Compound  Symmetry  Case  Theory  Remark  V/N [Å³/atom]  measured
monoclinic Co2O4Si  #14  -  PBE+U  -  10.8  Co2O4Si (Pnma): volume 10.56 Å³/atom (diffraction)
TiWN2  R-3m  -  PET-OMat-S (machine-learned potential)  -  10.0  -
fcc Ta  -  -  spline MEAM (force field)  -  19.4  Ta (P-421m): volume 18.44 Å³/atom (295 K, diffraction)
In3GaP2As2  Amm2  -  DFT (PBEsol)  -  25.4  -
matlockite-type BrCaH  -  +1% isotropic strain within the (001) plane  revPBE+D3(BJ)  doubtful: it relaxed to a cell whose proportions differ from the given one's by over 8%  18.3  unstrained BrCaH (P4/nmm): volume 19.62 Å³/atom (diffraction)
chalcopyrite CdSnAs2  I-42d  -  DFT (r2SCAN)  -  28.3  -
tetragonal ZrSe2 (zirconium selenide)  #137  -  PBE+D3(BJ)  -  23.4  -
hexagonal Ag2P (silver phosphide)  #191  -  DFT (r2SCAN)  -  17.5  -
In3AlO6  R3  +2% biaxial strain in the (10-10) plane  DFT (LDA)  -  11.5  -
Ga2Al2GeO8  Cm  -  DFT (PBEsol)  -  10.4  -
monoclinic Bi2Sb2Se3Te3  #8  -  PET-MAD-S 1.6+D3(BJ) (machine-learned potential)  -  30.8  -
rhombohedral Y3GaN4 (yttrium gallium nitride)  #166  -  DFT (PBE)  -  13.5  -
orthorhombic intermetallic Hf2ZrV  #44  +1% isotropic strain within the (001) plane  DFT (PBE)  -  20.7  -
trigonal WMoN2 (tungsten molybdenum nitride)  #156  +1.5% isotropic strain within the (11-20) plane  AM05  -  11.7  -
orthorhombic HfNb2TiSi8 (hafnium niobium titanium silicide)  #38  -  DFT (PBEsol)  -  14.8  -
monoclinic Y2Sc3N5 (yttrium scandium nitride)  #12  -  PET-MAD-S 1.6+D3(BJ) (machine-learned potential)  -  12.5  -
Hf3NbO8  P-4m2  -  MACE-MPA-0 (machine-learned potential)  -  11.2  -
hexagonal Lu2Ni12P7 (lutetium nickel phosphide)  #174  -  DFT (PBE)  -  12.2  -
TiMoN2  P63/mmc  -2% biaxial strain in the (0001) plane  PET-OMAD-S (machine-learned potential)  -  9.3  -
monoclinic Ge3NbSi3Ta2  #5  [100] axis strained uniaxially by +0.5%  PET-OMat-S (machine-learned potential)  -  15.6  -
TiSiO4  P2  +0.8% uniaxial strain along [010]  rigid-ion Morse (force field)  -  15.7  -
orthorhombic BaAg2SnSe4 (barium silver tin selenide)  #23  [001] axis strained uniaxially by -1.5%  MACE-MPA-0+D3(BJ) (machine-learned potential)  -  26.9  unstrained BaAg2SnSe4 (I222): volume 27.81 Å³/atom (298 K, diffraction)
orthorhombic intermetallic Pd2Au  #63  at a pressure of 4 GPa  EAM (force field)  -  15.1  -
cubic intermetallic LiCuIn2  #216  -  PET-MAD-S 1.6 (machine-learned potential)  -  18.3  -
M'-YTaO4  P2/c  -0.8% uniaxial strain along [100]  MACE-MPA-0+D3(BJ) (machine-learned potential)  -  12.4  unstrained YTaO4 (P2/c): volume 12.22 Å³/atom (diffraction)
Au2AgSn  P-6m2  -0.8% biaxial strain in the (0001) plane  BLYP  -  24.4  -
trigonal MgZn5O6 (magnesium zinc oxide)  #156  [1-100] axis strained uniaxially by +1%  DFT (PBEsol)  -  11.8  -
cubic CaHfO3  -  at a pressure of 6 GPa  SevenNet-l3i5 (machine-learned potential)  -  13.4  -
tetragonal Hg2SeTe  #115  [001] axis strained uniaxially by -1.5%  DFT (LDA)  -  30.9  -
fluorite-type CoSi2  #225  +1.6% isotropic strain within the (110) plane  DFT (LDA)  -  12.5  unstrained CoSi2 (Fm-3m): volume 12.87 Å³/atom (diffraction)
cubic Zr3VN4 (zirconium vanadium nitride)  #221  -  SevenNet-l3i5 (machine-learned potential)  -  11.7  -
cubic Sn3Sb2 (tin antimonide)  #224  -1% isotropic strain within the (001) plane  DFT (PBE)  -  37.6  -